DFT results

MACE-MPA-0+D3(BJ) (machine-learned potential) gives In2AlGaAsSb3 (Pm, No. 6) ((2+2) SL) a bulk modulus of 52 GPa.
GGA-PBEsol predicts that cubic SrTiO3 (Pm-3m) has a volume of 11.8 Å³ per atom. As measured, it has a volume of 11.91 Å³/atom (diffraction).
SevenNet-l3i5+D3(BJ) (machine-learned potential) gives an ultrathin sheet of dibismuth triselenide (double layer, interlayer rotation 180°, Se at the Bi top site) a binding energy per unit area between the two layers of 0.350 J/m².
PBE+D3(BJ) predicts that an ultrathin sheet of nickelous bromide (bilayer, one layer rotated by 180°, Br directly above Br) has a CBM depth below vacuum of 5.21 eV.
GGA-PBEsol predicts that TiVO4 (Cmmm, No. 65) ((1+1) SL) has a near-Fermi-level density of states (DOS, window half-width ≈ 0.4 eV) of 0.432 states/eV per atom, a spin polarization near EF of 86.06 % and a maximum local spin moment of 0.916 μB.
r²SCAN predicts that an ultrathin sheet of manganese disulphide (bilayer, one layer rotated by 180°, S directly above S) has a CBM depth below vacuum of 5.57 eV.
r²SCAN predicts that TiZrSi (Cmcm, No. 63) has a near-Fermi-level density of states (DOS, window half-width ≈ 0.4 eV) of 1.060 states/eV per atom.
PET-OMat-S (machine-learned potential) predicts that PbGeSn2S2Se2 (P4/mmm, No. 123) ((1+1) SL) has a formation energy from the elements of -0.37 eV/atom.
GGA-PBEsol gives SnSi2GeO8 (P-4m2, No. 115) ((2+2) SL) a volume of 20.6 Å³ per atom.
PBEsol+D3(BJ) predicts that an ultrathin sheet of Sb2SeTe2 has a calculated VBM–CBM gap of 0.88 eV.
GGA-PBEsol predicts that a sheet of VS2 (two layers, turned 180°, S over S) has a near-Fermi-level density of states (DOS, window half-width ≈ 0.2 eV) of 0.688 states/eV per atom.
GGA-PBE predicts that TiNbMo2 (C2/m) has a mean nearest-neighbour (NN) distance of niobium for a coordination number of 14 of 2.956 Å.
rSCAN gives a sheet of CdSiSeTe2 (remark: doubtful: it includes the strain energy of another functional's geometry) a formation energy from the elements of -0.10 eV/atom.
DFT-LDA predicts that PtNiGe2 (Pmn21, No. 31) has a near-Fermi-level density of states (DOS, window half-width ≈ 0.4 eV) of 0.314 states/eV per atom.
PW91 gives an ultrathin sheet of platinum(IV) selenide (two monolayers in the same orientation, selenium above platinum) a CBM depth below vacuum of 4.56 eV.
GGA-PBE predicts that AlN (F-43m) has a volume of 10.7 Å³ per atom. Experimentally, AlN (P63mc) has a volume of 10.43 Å³/atom (diffraction).